First-principles data

r2SCAN predicts that CaO6SnY2 (R3) has a lattice parameter a of 5.678 Å, a c-axis lattice parameter of 14.92 Å, a ρ_calc of 5.174 g/cm³ and a ⟨dNN⟩ of 2.137 Å. PBEsol+DMFT predicts that Nb2Pd (I4/mcm) has a maximum PM-phase persistent d-shell moment of 0.166 μB, a largest instantaneous d-shell magnetic moment of 1.775 μB and an effective mass enhancement of 1.143. TASK predicts that Sn2Cd4SeTe5 (P3m1) (remark: doubtful) has a N(E) within ~0.4 eV of EF of 0.132 states/eV per atom. revTPSS gives HfMgSc (P3m1) a calculated electronic band gap of 0.00 eV. Experimentally, unstrained K2PbSe2O8 (R-3m) has a = 5.706, c = 21.134 Å (298 K, powder X-ray diffraction). r2SCAN gives K2PbSe2O8 (R-3m) (-1.6% biaxial strain in the (11-20) plane) a c-axis lattice parameter of 20.81 Å, a ρ_calc of 4.871 g/cm³, a ⟨dNN⟩ of 1.865 Å, a shortest O–X distance (X in the first shell) of 1.636 Å, a distance from O to its farthest first-shell neighbor of 1.652 Å and a (11-20) out-of-plane strain of 1.421 %. rVV10 predicts that 4Hb-TaS2 (P63/mmc) has a lowest zone-center optical phonon frequency (negative if imaginary) of 18.79 cm⁻¹. PBEsol+DMFT gives Bi2ScTi2Zr (I4mm) a maximum PM-phase persistent d-shell moment of 0.427 μB, a largest instantaneous d-shell magnetic moment of 1.717 μB and an effective mass enhancement of 1.333. PBEsol gives Ba4LuO10Y3 (Cm) a calculated electronic band gap of 2.71 eV.